Computed values

| Compound | Symmetry | System | lab value | Theory | Remark | Result |
|---|---|---|---|---|---|---|
| NiPdCo3 | R3m, #160 | - | - | HSE | doubtful: the run may have ended in a false, metastable or unconverged electronic or spin state | electronic density of states near the Fermi level (within about 0.2 eV) 0.499 states/eV per atom; spin polarisation near the Fermi level -55.87 %; largest local spin magnetic moment μ_spin 2.110 μ_B |
| ordered W0.25Mo0.75STe | Pmm2, #25 | neutral missing Mo atom (next to 2 S), 24-site supercell, all Δμ = 0 relative to the elemental phases | - | rVV10 | - | ΔEf 3.4 eV |
| In2S3 (indium sulphide) | Pbam, #55 | two-dimensional structure, 1 layer thick | - | r²SCAN+D3(BJ) | - | hole effective mass (harmonic mean over directions) 0.669 m₀ |
| NiCoRu | C2/m, #12 | (100) face, t_film = 20.9 Å | - | GGA-PBEsol | - | magnetic moment per atom 0.4 Bohr magnetons per atom |
| SnGaHf4N2 | P-6m2, #187 | substitutional Zr on the Hf site (site 2 of 2), 1 out of 16 | - | SevenNet-l3i5 (machine-learned potential) | - | substitutional energy -0.1 eV |
| MgCd2Hg2Se5 | I-4m2 | (100) surface, 8.6 Å film | - | GGA-PBEsol | - | ionization potential 5.5 eV |
| BaAuCu | P-6m2 | - | - | GGA-PBEsol | doubtful | electronic density of states near the Fermi level (within about 0.4 eV) 0.406 states/eV per atom |
| lonsdaleite (carbon) | P6_3/mmc, #194 | - | volume = 5.66 Å³/atom (diffraction) | r²SCAN | - | V/N 6 Å^3/atom |
| Pd3Au8 | C2/m | neutral Au interstitial, 33-atom cell | - | vdW-DF2 | - | electronic density of states near the Fermi level (within about 0.4 eV) 0.327 states/eV per atom |
| Al3MnY3Si2 | P-62m, #189 | - | - | PBEsol+SOC | not the ground state | electronic density of states near the Fermi level (within about 0.4 eV) 0.516 states/eV per atom; largest local spin magnetic moment μ_spin 2.081 μ_B; maximum absolute site-resolved orbital moment m_orb 0.041 μ_B |
| Al4CuAg | P3m1, #156 | neutral Ag antisite on the Al site (site 4 of 4), 24-site supercell, all Δμ = 0 relative to the elemental phases | - | LDA | doubtful: it includes the strain energy of another functional's geometry | ΔEf 0.0 eV |
| Gd7RuI12 | R-3 | Hf substituting for Gd (6-fold site), 1 in 14 | - | GGA-PBEsol | doubtful | M_tot per cell 92.75 μ_B; largest local spin magnetic moment μ_spin 7.006 μ_B |
| ilmenite NiTiO3 | R-3 | - | ordered moment = 2.25 μB (for Ni) | PBEsol+SOC | not the ground state | largest local spin magnetic moment μ_spin 1.512 μ_B; maximum absolute site-resolved orbital moment m_orb 0.148 μ_B |
| vacancy-ordered double perovskite Cs2HfBr6 | Fm-3m | (111) surface, 12.4 Å film | - | HSE12s | - | ionization potential 7.2 eV |
| Hg2AgLi3Si2Se8 | P1, #1 | - | - | PET-MAD-S 1.6 (machine-learned potential) | - | transverse elastic wave velocity in the polycrystal 1.645 km/s; θD^el 188.8 K |
| Rh3IrMo8Nb4 | Cm, #8 | - | - | r²SCAN+SOC | doubtful: it includes the strain energy of another functional's geometry | formation energy per atom -0.1 eV atom⁻¹ |
| YZnFeO6 | P312 | - | - | WC | doubtful | magnetic moment per atom 0.1 Bohr magnetons per atom |
| ordered Zr0.25Ti0.75Si0.875Ge0.125 | Cm, #8 | neutral missing Ti atom (site 4 of 5), 32-site supercell, all Δμ = 0 relative to the elemental phases | - | HSE | doubtful: it includes the strain energy of another functional's geometry | ΔEf 3.6 eV |
| Ag2Pd9Mo | P4/mmm, #123 | - | - | GGA-PBEsol | - | electronic density of states near the Fermi level (within about 0.4 eV) 1.000 states/eV per atom |
| SnPbSe2 | R-3m, #166 | substitutional Cl on the Se site (next to 6 Pb), 1 out of 16 | - | r²SCAN+rVV10 | - | computed energy of the lowest unoccupied state relative to the highest occupied state 0.000 eV |
| IrZr6Se2 | P-62m, #189 | - | - | GGA-PBEsol | - | electronic density of states near the Fermi level (within about 0.4 eV) 0.675 states/eV per atom |
| InAu2Hf2 | P4_2/mnm, #136 | substitutional Sn on the In site, 1 out of 8 | - | HISS | - | electronic density of states near the Fermi level (within about 0.4 eV) 0.406 states/eV per atom |
| Sc4SbS3 | P6_3/mmc, #194 | neutral Sb antisite on the Sc site (next to 3 S and 3 Sb), 48-site supercell, all Δμ = 0 relative to the elemental phases | - | GGA-PBEsol | doubtful | ΔEf 3.2 eV |
| ordered Hf0.5Ti0.5SiO4 | Pm, #6 | substitutional Er on the Hf site, 1 out of 4 | - | r²SCAN | - | computed energy of the lowest unoccupied state relative to the highest occupied state 0.000 eV |